Calculated properties

Within DFT-r2SCAN, tetragonal Sr2BaBN3 in P4/mmm, #123 (remark: doubtful: two programs disagree under PBEsol) is found to have a lowest ω_opt(Γ) (< 0 if imaginary) of 61.16 1/cm. Within r2SCANh, monoclinic ZrGe2O6 in Cm, #8 is found to have a computed minimum direct energy gap of 5.342 eV. monoclinic Hg2Te2Se3S in Cm, #8 was studied in HSE06+D3(BJ), where its computed VBM–CBM gap equals 0.91 eV. Within EAM (force field), trigonal ZrNiCuAl in P-3m1, #164 is found to have a Voigt–Reuss–Hill shear modulus of 24.50 GPa, a Hill Young's modulus EH of 68.21 GPa, a total energy with respect to the F-43m structure of 81.86 meV atom⁻¹, an isotropic Poisson ratio (VRH) of 0.392, a polycrystalline longitudinal elastic wave velocity vl of 4.634 km/s and a polycrystalline transverse sound velocity of 1.951 km/s. tetragonal AgTi2As3 in P-4m2, #115 was studied in rSCAN, where its enthalpy of formation equals -0.51 eV/atom. Within PET-OMAD-S (machine-learned potential), cubic LiZnN in F-43m, #216 is found to have a bulk modulus B0 of 123 GPa. Within DFT-r2SCAN, monoclinic Y6Ge3Se2S in C2/m, #12 (+0.75% isotropic strain within the (001) plane) is found to have an a of 7.169 Å, a b of 12.42 Å, a unit-cell edge length c of 7.118 Å, a ρ_calc of 5.238 g/cm3, an average nearest-neighbor distance of 2.888 Å and a shortest S nearest-neighbour distance of 2.935 Å. rhombohedral PdPtF6 in R-3, #148 (+1% strain applied along the [0001] axis) was studied in DFT-HSE06 (remark: doubtful: it relaxed to a cell whose proportions differ from the given one's by over 8%), where its DOS within ~0.2 eV of EF equals 0.565 states/eV per atom, its E_strain equals 0.146 meV atom⁻¹ and its uniaxial stress σ (positive in tension) equals 0.341 GPa. Within PET-OMAD-S+D3(BJ) (machine-learned potential), CuAu-type CuGaS2 is found to have an average volume per atom of 17.7 Å^3/atom. Experiment gives CuGaS2 (I-42d) a volume of 18.75 Å³/atom (diffraction). tetragonal NbNiCu in I4mm, #107 was studied in DFT-r2SCAN, where its ρ_calc equals 8.923 g/cm3, its average nearest-neighbor distance equals 2.553 Å, its a equals 3.151 Å, its unit-cell edge length c equals 8.064 Å and its ⟨dNN⟩ (Nb site, 10-fold coordination) equals 2.634 Å. tetragonal EuZn2GaSi in I4mm, #107 was studied in HISS, where its magnetization M equals 1.41 μB/atom. Mg3Sc3Cu2 in P-62m was studied in DFT-r2SCAN, where its DOS within ~0.2 eV of EF equals 0.885 states/eV per atom. tetragonal PtNiCu2 in I4/mmm, #139 was studied in DFT (LDA) (remark: doubtful), where its average band velocity magnitude at EF equals 2.852 10⁵ m/s. tetragonal AgAuZnSiTe4 in I-4, #82 was studied in OFR2, where its average volume per atom equals 29.0 Å^3/atom. SrAuCuSi2 in F222 was studied in vdW-DF3-opt2, where its average volume per atom equals 18.5 Å^3/atom. Within PBE0, tetragonal LiAg2NbSe4 in P-42m, #111 is found to have an average volume per atom of 30.6 Å^3/atom.